Within DFT-LDA, TiCu intermetallic [R-3m] (remark: without LO-TO splitting) is found to have a top optical phonon of 259 cm⁻¹. Within GGA-PBE, Li<sub>2</sub>SbNbO<sub>6</sub> [R-3] is found to have a computed smallest direct gap of 3.100 eV. Within PET-OMat-S (machine-learned potential), PdCo3Si4 [Pm] is found to have a shear modulus (Hill average) of 81.45 GPa and a Young's modulus (Hill average) of 211.6 GPa. thortveitite-type In<sub>2</sub>Ge<sub>2</sub>O<sub>7</sub> (at 5 GPa) was studied in GGA-PBEsol, where its volume equals 12.6 Å³ per atom. Experimentally, In2Ge2O7 (C2/m) at ambient pressure has a volume of 12.73 Å³/atom (300 K, diffraction). Mg<sub>2</sub>CeLa intermetallic [Fm-3m] (+0.5% biaxial strain in the (001) plane) was studied in GGA-PBEsol, where its mean Fermi velocity equals 1.122 10⁵ m/s, its largest spin moment on one atom equals 0.794 μB, its energy relative to the unstrained cell equals 0.167 meV/atom and its mean in-plane stress, positive in tension equals 0.191 GPa. Within GGA-PBEsol, the barium titanium tin oxide Ba<sub>2</sub>TiSnO<sub>6</sub> [P4/mmm] is found to have a hole mass (harmonic mean over directions) of 1.043 m_e. Within mBJ, the hafnium titanium tin oxide HfTiSn<sub>2</sub>O<sub>8</sub> [I-42m] is found to have a mean electron mass of 0.63 electron masses. Within PBE0, the lead tin titanium oxide Pb<sub>3</sub>SnTi<sub>2</sub>O<sub>9</sub> [P4/mmm] is found to have a computed smallest direct gap of 3.669 eV. MnAg<sub>2</sub>Si<sub>2</sub>O<sub>6</sub> [Fdd2] was studied in PBE+U, where its volume equals 14.5 Å³ per atom. Within GGA-PBE, NbWSe4 [P-6m2] is found to have a density of states within about 0.2 eV of the Fermi level of 0.478 states/eV per atom. Within GGA-PBE, the scandium tantalum oxide ScTaO<sub>4</sub> [Cmc2<sub>1</sub>] (remark: doubtful: it includes the strain energy of another functional's geometry) is found to have an energy of formation of -3.15 eV per atom. MnFeCo<sub>3</sub>Pd<sub>3</sub> intermetallic [Pmmm] was studied in optB88-vdW, where its density of states within about 0.2 eV of the Fermi level equals 1.181 states/eV per atom, its spin polarisation near the Fermi level equals -14.06 % and its largest spin moment on one atom equals 2.909 μB. Within GGA-PBE, α-MnAs is found to have an energy of formation of -0.24 eV per atom. Experiment gives MnAs (P63/mmc) a formation enthalpy of -57.3 kJ/mol (kaneite, single crystal, 298.15 K). Within GGA-PBEsol, the silver cobalt oxide AgCoO<sub>2</sub> [R-3m] (+0.75% uniaxial strain along [0001]) is found to have a volume of 10.7 Å³ per atom. Within PBE+D3(BJ), Hf<sub>3</sub>S<sub>4</sub>Se<sub>2</sub> [Cm] (remark: doubtful) is found to have a mean electron mass of 0.51 electron masses. Ag10Cu2Sn3Sb [Pm] was studied in r²SCAN, where its shortest distance from Sn to its first shell of neighbours equals 2.822 Å and its longest distance from Sn to its first shell of neighbours equals 3.086 Å.